Simulation summary

CO2 phase III; HSE06+D3 (remark: doubtful: two programs disagree under rVV10); a-axis lattice constant 5.582 Å; unit-cell edge length b 4.973 Å
Mo2VSe2Te4 (space group P3m1); r2SCAN+rVV10; a-axis lattice constant 3.484 Å; lattice constant c 21.22 Å; ρ 6.783 g/cm^3; average nearest-neighbor distance 2.655 Å
cubic PdPtFe6 (space group Fm-3m); PBEsol; a-axis lattice constant 7.341 Å; ρ 10.69 g/cm^3; average nearest-neighbor distance 2.595 Å; min. Pd–1NN distance 2.595 Å; distance from Pd to its farthest first-shell neighbor 2.595 Å
tetragonal CoPtFe3Mn3 (space group P4mm), +0.75% isotropic strain within the (001) plane; PBEsol (remark: doubtful); a-axis lattice constant 3.560 Å; lattice constant c 7.043 Å; ρ 10.91 g/cm^3; average nearest-neighbor distance 2.442 Å; min. Fe–1NN distance 2.440 Å; distance from Fe to its farthest first-shell neighbor 2.590 Å
rock-salt HgSe (space group Fm-3m), at 1.5 GPa; r2SCAN; a-axis lattice constant 5.709 Å; ρ 9.980 g/cm^3; average nearest-neighbor distance 2.854 Å; min. Se–1NN distance 2.854 Å; distance from Se to its farthest first-shell neighbor 2.854 Å; dilatation ΔV/V -2.123 % [measured: HgSe (tiemannite, F-43m) at ambient pressure: density = 8.3 g/cm³]
orthorhombic CSe2 (space group Cmce), at a pressure of 1.5 GPa; r2SCAN+rVV10; a-axis lattice constant 6.169 Å; unit-cell edge length b 5.542 Å; lattice constant c 8.744 Å; ρ 3.776 g/cm^3; average nearest-neighbor distance 1.693 Å; min. C–1NN distance 1.693 Å
HfZr7 (space group Immm); r2SCAN; a-axis lattice constant 3.137 Å; unit-cell edge length b 9.920 Å; lattice constant c 11.87 Å; ρ 7.348 g/cm^3; average nearest-neighbor distance 2.956 Å; min. Zr–1NN distance 2.911 Å
FeB-type ZrGe, at a pressure of 4 GPa; r2SCAN; a-axis lattice constant 7.029 Å; unit-cell edge length b 3.875 Å; lattice constant c 5.365 Å; ρ 7.449 g/cm^3; average nearest-neighbor distance 2.669 Å; min. Ge–1NN distance 2.615 Å
FeCo3Al2 (space group P4/mmm), +1% uniaxial strain along [001]; PBEsol; a-axis lattice constant 2.815 Å; lattice constant c 8.522 Å; ρ 7.049 g/cm^3; average nearest-neighbor distance 2.431 Å; min. Al–1NN distance 2.452 Å; distance from Al to its farthest first-shell neighbor 2.474 Å
Ba3Au2Zn2P4 (space group P-3m1); r2SCAN; a-axis lattice constant 4.320 Å; lattice constant c 16.55 Å; ρ 6.585 g/cm^3; average nearest-neighbor distance 2.700 Å; min. Ba–1NN distance 3.242 Å; distance from Ba to its farthest first-shell neighbor 3.689 Å
orthorhombic C2Cl4N3P (space group Cmcm), -1% [001] uniaxial strain; HSE06+D3; a-axis lattice constant 7.289 Å; unit-cell edge length b 12.89 Å; lattice constant c 8.679 Å; ρ 1.946 g/cm^3; average nearest-neighbor distance 1.553 Å; min. Cl–1NN distance 1.721 Å
C6H2F4O2 (space group P21/c), at 1 GPa; HSE06+D3; a-axis lattice constant 6.498 Å; unit-cell edge length b 4.591 Å; lattice constant c 9.995 Å; ρ 2.145 g/cm^3; average nearest-neighbor distance 1.240 Å; min. C–1NN distance 1.338 Å
Ag4Co3IrTe8 (space group R-3m); r2SCAN; a-axis lattice constant 7.727 Å; lattice constant c 23.86 Å; ρ 7.354 g/cm^3; average nearest-neighbor distance 2.597 Å; min. Ag–1NN distance 2.665 Å; distance from Ag to its farthest first-shell neighbor 2.677 Å
rhombohedral Al7PAs6 (space group R3m), +2% isotropic strain within the (0001) plane; r2SCAN; a-axis lattice constant 4.071 Å; lattice constant c 67.83 Å; ρ 3.424 g/cm^3; average nearest-neighbor distance 2.447 Å; min. Al–1NN distance 2.374 Å; distance from Al to its farthest first-shell neighbor 2.483 Å
orthorhombic CCl2F2 (space group Fdd2), at a pressure of 3 GPa; HSE06+D3; a-axis lattice constant 9.729 Å; unit-cell edge length b 14.15 Å; lattice constant c 4.817 Å; ρ 2.422 g/cm^3; average nearest-neighbor distance 1.497 Å; min. Cl–1NN distance 1.729 Å [measured: CCl2F2 (Fdd2): a = 10.168, b = 14.964, c = 5.1 Å (1.5 K, powder neutron diffraction, on the paper's own axes)]
hexagonal Al3Ti4 (space group P6/mmm), -1% [11-20] uniaxial strain; r2SCAN; a-axis lattice constant 5.139 Å; lattice constant c 4.944 Å; ρ 4.023 g/cm^3; average nearest-neighbor distance 2.567 Å; min. Ti–1NN distance 2.273 Å; distance from Ti to its farthest first-shell neighbor 3.189 Å